DFT results

| crystal | symmetry | system | method | remark | largest spin moment on one atom [μB] | observed |
|---|---|---|---|---|---|---|
| ZnMnCl4 | C2/m, No. 12 | - | B3LYP | - | 4.471 | - |
| stannite-type SnCdCu2Te4 | - | Pd_Cu, on 1 of 8 sublattice sites | PBEsol0 | - | 0.505 | - |
| Ta3NbO10 | Cm | N substituting for O (site 4 of 8), 10% N | PBE | doubtful | 0.464 | - |
| Zn4CoO5 | Immm, No. 71 | - | LAK | - | 2.684 | - |
| La2FeAlO6 | R-3 | - | PBEsol | not the ground state | 3.963 | - |
| rhombohedral CrCl3 | - | - | rev-vdW-DF2 | - | 2.842 | ordered moment = 2.86 μB (for Cr, at 5.5 K, by neutron diffraction, on a single crystal) |
| (001)-oriented CoF2 surface | P4_2/mnm, No. 136 | 6.4 Å thick layer | PBEsol | - | 2.650 | - |
| CrCuS2 | R3m, No. 160 | - | mBJ | - | 2.755 | ordered moment = 2.37 μB (for Cr, by neutron diffraction) |
| Fe | - | slab model of the (0001) surface, approx. thickness 10 Å, Ru instead of the outermost Fe | PBEsol | doubtful | 0.260 | - |
| tapiolite Ta2FeO6 | - | - | r²SCAN | - | 3.661 | ordered moment = 4.08 μB (for Fe) |
| CuSrBaO2Br | R3m, No. 160 | K_Ba, on 1 of 4 sublattice sites | PBE | - | 0.149 | - |
| CaSi2 | P4_332, No. 212 | V_Ca^{0}, periodic cell with 24 atoms | LDA | - | 0.000 | - |
| NiClI | R3m, No. 160 | freestanding sheet, 1-layer slab | LDA+U | - | 1.486 | - |
| ilmenite TiNiO3 | - | Ta_Ti, on 1 of 8 sublattice sites | PBEsol | - | 1.449 | - |
| Al6NiCoRu4 | Cmmm, No. 65 | - | PBEsol | - | 0.352 | - |
| Cu2AlInF8 | Immm | - | PBE | - | 0.065 | - |